Computed values

According to CHGNet 0.3.0 (machine-learned potential), chalcopyrite AlCuTe2 has a cell volume per atom of 28.0 Å³/atom. At the r2SCAN meta-GGA level, CeB6 (Pm-3m) shows a cell volume per atom of 10.0 Å³/atom. Experiment gives it a volume of 10.11 Å³/atom (100 K, diffraction). At the PET-OMat-S (machine-learned potential) level, CuAu-I ordered InGaAs2 (P-4m2) shows a cell volume per atom of 26.7 Å³/atom. At the DFT (PBE) level, orthorhombic BaI2 (Pnma) ([100] axis strained uniaxially by +2.25%) shows a cell volume per atom of 44.3 Å³/atom. When unstrained BaI2 (Pnma) is measured, the volume is 42.18 Å³/atom (diffraction).